MgRuSn4 (I4/mcm): calculated and measured properties

Lattice constant c
- calculated, r2SCAN: 11.29 Å
- calculated, PBEsol: 11.23 Å
- calculated, PBE: 11.39 Å
- experiment: 11.181 Å (diffraction)

Lattice constant a
- calculated, PBE: 6.85 Å
- calculated, PBEsol: 6.738 Å
- calculated, r2SCAN: 6.783 Å
- experiment: 6.747 Å (diffraction)

Volume
- calculated, PET-OMat-S (machine-learned potential): 22.28 Å³/atom
- calculated, PBEsol: 21.27 Å³/atom
- calculated, r2SCAN: 21.64 Å³/atom
- calculated, r2SCAN+rVV10: 21.36 Å³/atom
- calculated, SevenNet-l3i5 (machine-learned potential): 22.25 Å³/atom
- calculated, PBE: 22.22 Å³/atom
- calculated, rev-vdW-DF2: 21.84 Å³/atom
- experiment: 21.21 Å³/atom (diffraction)